Computed values

In the lab, YNiO3 (monoclinic perovskite, P21/c) shows an ordered moment of 1.4 μB (for Ni, Ni2+ site of charge-disproportionated structure). DFT (PBE) gives YNiO3 (Pnma) a maximum site-projected spin moment of 0.752 μ_B.

r2SCAN+rVV10 gives WRuO4 (Cmmm) (8 GPa) a density of states within about 0.2 eV of the Fermi energy of 0.371 states/eV per atom.

In the lab, WSi2 (I4/mmm) shows a volume of 13.48 Å³/atom (diffraction). WC gives C11b WSi2 a volume per atom of 13.5 A^3/atom.

DFT (PBEsol) predicts that Na2VOsO6 (R-3) has a D_calc of 5.997 g/cm³, a mean NN distance of 1.998 Å, a unit cell dimension a of 5.313 Å, a lattice parameter c of 13.02 Å and a mean distance d_avg of the 6 nearest atoms from the V site of 1.870 Å.

DFT (PBE) gives ordered Zr1.5Ti0.5N (Imma) (chemically ordered, Imm2) a density of states within about 0.4 eV of the Fermi energy of 0.532 states/eV per atom and an energy relative to the Amm2 ordering of 5.085 meV per atom.

In the lab, Na2Nb4O11 (C2/c) shows a volume of 12.01 Å³/atom (diffraction). DFT (PBEsol) predicts that Na2Nb4O11 (C2/m) has a volume per atom of 14.6 A^3/atom.

MACE-MPA-0 (machine-learned potential) gives Ti3Nb2C2N3 (R3m) a lowest ω_opt(Γ) (< 0 if imaginary) of 77.37 cm-1.

DFT-LDA gives Pb2Si (Imm2) a volume per atom of 32.7 A^3/atom.

MACE-MPA-0 (machine-learned potential) gives CsAuC2N2 (R-3) a single-crystal elastic constant C11 of 12.15 GPa, a single-crystal elastic constant C12 of 11.95 GPa, a single-crystal elastic constant C13 of 13.88 GPa, a single-crystal elastic constant C33 of 22.37 GPa and a single-crystal elastic constant C44 of 5.24 GPa.

DFT (PBE) predicts that monoclinic Ni4B3 has a density of states within about 0.4 eV of the Fermi energy of 0.428 states/eV per atom.

Measurements on PdTe2 (trigonal layered CdI2-type, P-3m1) find a bulk modulus of 62.9 GPa (powder, 300 K, high-pressure XRD). SevenNet-0 (machine-learned potential) gives PdTe2 (Pa-3) a bulk modulus B_0 of 70 GPa.

DFT (PBEsol) predicts that PNbS4 (Cm) (remark: doubtful: it includes the strain energy of another functional's geometry) has an enthalpy of formation of -0.61 eV atom⁻¹.